Q: What does SevenNet-0 (machine-learned potential) give for PbZnSe₂ (space group R3̄m) (remark: without LO-TO splitting)?
A: The top optical phonon is 157 cm-1.

Task: estimate the PBEsol+D3(BJ) result for In4Se3S (space group P3m1) (remark: without LO-TO splitting).
Answer: top optical phonon 275 cm-1

Q: What does DFT (PBEsol) give for Sc₂O₂Te (space group I4/mmm) (remark: without LO-TO splitting)?
A: The top optical phonon is 558 cm-1.

Q: What does r2SCAN meta-GGA give for hexagonal WC (space group P-6m2) (+1.2% shear strain between [1-100] and [11-20]) (remark: without LO-TO splitting)?
A: The top optical phonon is 622 cm-1.

Q: What does DFT (PBEsol) give for ordered Ta₀.₅Nb₀.₅Al₃ (space group Cmmm) ((010) in-plane biaxial strain of -2.25%, no out-of-plane cell relaxation) (remark: without LO-TO splitting)?
A: The top optical phonon is 434 cm-1.

In the lab, unstrained GeBi2Te4 (R-3m) shows a highest zone-centre phonon of 152 cm⁻¹ (single crystal, 300 K, Raman scattering).
Task: estimate the rVV10 result for GeBi₂Te₄ (space group R3̄m) (-1% (0001) biaxial strain) (remark: without LO-TO splitting).
Answer: top optical phonon 143 cm-1

Experimentally, unstrained Te (P3221) has a highest zone-centre phonon of 141 cm⁻¹ (Raman at room temperature).
Task: estimate the PBE+D3(BJ) result for trigonal Te (space group P3221) (-0.8% uniaxial strain along [11-20]) (remark: without LO-TO splitting).
Answer: top optical phonon 127 cm-1

Task: estimate the SevenNet-0 (machine-learned potential) result for δ1-molybdenum mononitride (-1% (101̄0) biaxial strain) (remark: without LO-TO splitting).
Answer: top optical phonon 395 cm-1

Q: What does MACE-MPA-0 (machine-learned potential) give for CaTaO₃ (space group Pm3̄m) (remark: without LO-TO splitting)?
A: The top optical phonon is 608 cm-1.

Q: What does r2SCAN meta-GGA give for a sheet of WSe₂ (tungsten(IV) selenide) (under an in-plane biaxial strain of +1%) (remark: without LO-TO splitting)?
A: The top optical phonon is 304 cm-1.

Q: What does PET-OMAD-S (machine-learned potential) give for KCd4P3 (space group R-3m) (-3% biaxial strain in the (0001) plane) (remark: without LO-TO splitting)?
A: The top optical phonon is 298 cm-1.

Task: estimate the rigid-ion Morse (force field) result for NiZrO₃ (space group R3̄) (remark: without LO-TO splitting).
Answer: top optical phonon 789 cm-1

Q: What does DFT (PBE) give for Mg₂AsBr (space group R3m) (at 4 GPa) (remark: without LO-TO splitting)?
A: The top optical phonon is 355 cm-1.

Task: estimate the DFT (PBEsol) result for Ir₂Si (space group P6₃/mmc) (remark: without LO-TO splitting).
Answer: top optical phonon 366 cm-1

Q: What does SevenNet-0 (machine-learned potential) give for ordered Ta₀.₅Nb₀.₅C (space group P4/mmm) (remark: without LO-TO splitting)?
A: The top optical phonon is 526 cm-1.

Q: What does DFT (PBE) give for TlO₄Cl (space group F4̄3m) (+2.25% (110) biaxial strain) (remark: without LO-TO splitting)?
A: The top optical phonon is 996 cm-1.